Computed values

Rh2O3(II)-type gallium oxide, under biaxial strain of -2.4% in the (001) plane by HSE06@PBE → computed band gap 4.40 eV [measured: unstrained Ga2O3 (monoclinic, C2/m): band gap = 4.9 eV]
ordered Sn0.75Si0.25O2 in Cmmm by rSCAN (remark: doubtful: it includes the strain energy of another functional's geometry) → energy of formation -2.05 eV per atom
Pd3PtNi8 in C2/m by EAM (force field) → shear modulus (Hill average) 58.71 GPa, Young's modulus (Hill average) 158.3 GPa
zinc-blende InSb in F-43m, +1.6% uniaxial strain along [111] by DFT-LDA → energy relative to the unstrained cell 1.900 meV/atom, uniaxial stress, positive in tension 1.139 GPa
CoAuBi4 in C2/m by DFT-LDA → density of states within about 0.2 eV of the Fermi level 0.621 states/eV per atom
TeMoN3F3 in Cm, using the WMoN3F3 cell parameters by DFT (PBEsol) → mean distance to the nearest neighbour 1.677 Å, mean distance from the Te site to its 6 nearest neighbours 2.347 Å
Ga2PAs in P3m1 by DFT (PBE) → mean electron mass 0.08 electron masses
GeBi2Sb2Te7 in P3m1, +2% biaxial (0001) strain at constant perpendicular cell length by rev-vdW-DF2 (remark: doubtful: the gap is so narrow that the bands may be inverted) → mean electron mass 0.12 electron masses
ordered Sn0.5Ge0.5Se0.5Te0.5 in R3m by r2SCAN meta-GGA (remark: doubtful) → hole mass (harmonic mean over directions) 0.141 m_e
Cu3Al in P4/mmm, uniaxial strain ε = -1.5% along [001] by DFT (PBE) → lattice constant a 3.702 Å, lattice constant c 3.689 Å, density 7.147 g/cm³, mean distance to the nearest neighbour 2.613 Å, shortest distance from Al to its first shell of neighbours 2.613 Å, longest distance from Al to its first shell of neighbours 2.618 Å
V2Rh2Pd in Cmcm by DFT (PBE) → energy of formation -0.28 eV per atom
SnGeO4 in P2/c, -3.6% biaxial strain in the (100) plane by r2SCAN meta-GGA → computed smallest direct gap 2.788 eV
InYN2 in R3m by PET-MAD-S 1.6+D3(BJ) (machine-learned potential) → volume 16.9 Å³ per atom
GeSi2N4 in P21/m, +2% uniaxial strain along [010], other dimensions held by HSE06@PBE → computed band gap 4.92 eV
β-silicon nitride, under biaxial strain of -1.5% in the (0001) plane by HSE06@PBE → computed smallest direct gap 5.815 eV [measured: unstrained Si3N4 (c (cubic), Fd-3m): band gap = 4.8 eV]
alpha-molybdenum ditelluride, under an applied pressure of 1 GPa by DFT-LDA → computed band gap 0.49 eV [measured: MoTe2 (2H, P63/mmc) at ambient pressure: band gap = 0.88 eV (300 K, infrared measurement at ambient conditions)]
Sn2PbSi in P-4m2 by r2SCAN meta-GGA → energy of formation 0.20 eV per atom
BiTeCl (bismuth tellurochloride), 2D sheet by DFT (PBEsol) (remark: without LO-TO splitting) → top optical phonon 192 cm⁻¹
Y2InN3 in Immm by DFT (PBEsol) → lattice constant a 3.403 Å, lattice constant b 4.830 Å, lattice constant c 10.04 Å, density 6.734 g/cm³, mean distance to the nearest neighbour 2.384 Å
LaLuAl2O6 in P-3m1 by r2SCAN meta-GGA → energy of formation -3.45 eV per atom
wurtzite zinc sulfide in P6_3mc, from an initial WZ structure by r2SCAN meta-GGA → energy relative to the P63mc (form 1) structure 2.21 meV/atom
Li2AgF6 in P-42_1m by DFT (PBEsol) → volume 11.9 Å³ per atom
WTi3Si4 in Pmm2, -4.5% strain along [001], no Poisson relaxation by PET-MAD-S 1.6 (machine-learned potential) → energy relative to the unstrained cell 18.51 meV/atom, uniaxial stress, positive in tension -9.368 GPa
ordered MoS1.25Se0.75 in P3m1, under biaxial strain of +1% in the (0001) plane by r2SCAN+D3(BJ) (remark: doubtful) → mean electronic relative permittivity 12.60, long-wavelength refractive index (mean over directions) 3.550
PbO in Pmn21, +0.75% biaxial strain in the (010) plane by DFT-LDA → computed smallest direct gap 1.753 eV [measured: unstrained PbO (P4/nmm): smallest direct gap = 2.84 eV (300 K, optical absorption)]
Sr4MgTi3O10 in I4/mmm by DFT (PBEsol) → energy of formation -2.87 eV per atom
CoNi2Fe3 in P3m1 by r2SCAN meta-GGA → density of states within about 0.2 eV of the Fermi level 0.707 states/eV per atom, spin polarisation near the Fermi level -63.82 %, largest spin moment on one atom 2.897 μB
HfTi2TaSi8 in Pm by r2SCAN meta-GGA → density 6.341 g/cm³, mean distance to the nearest neighbour 2.511 Å, lattice constant a 7.119 Å, lattice constant b 3.590 Å, lattice constant c 7.192 Å, β of the conventional cell 104.4 °
KYAg10 in P6/mmm by DFT (PBEsol) → density 8.266 g/cm³, mean distance to the nearest neighbour 2.844 Å, lattice constant a 5.527 Å, lattice constant c 9.163 Å, mean distance from the Ag site to its first shell of neighbours 2.782 Å
FePtPdNi in Pmmm by DFT (PBE) → net moment 1.17 μB per atom
TiCr3O6 in R3 by r2SCAN meta-GGA → net moment 0.20 μB per atom
K2PdC2 in P-3m1, uniaxial strain ε = +1.2% along [0001] by DFT (PBE) → energy relative to the unstrained cell 2.231 meV/atom, uniaxial stress, positive in tension 2.741 GPa